Calculated properties

rhombohedral C (R-3m), free-standing 2D crystal, number of layers: 5 / rev-vdW-DF2 / cleavage energy 0.38 J/m2
Zr2TiN3 (P-3m1) / r2SCAN / density of states within about 0.4 eV of the Fermi level 0.337 states/eV per atom
tetragonal In2ZnTe4 (I-42m) / r2SCAN / computed band gap 1.07 eV [experiment: In2ZnTe4 (I-4): band gap 1.4 eV (roughly, a direct gap, at an unstated temperature, by optical absorption)]
Cd8S4Te3Se (P3m1) / PBE / density 5.123 g/cm³ / mean distance to the nearest neighbour 2.632 Å / lattice constant a 8.796 Å / lattice constant c 7.204 Å / mean distance from Se to its 4 nearest neighbours 2.677 Å / mean distance from Te to its 4 nearest neighbours 2.814 Å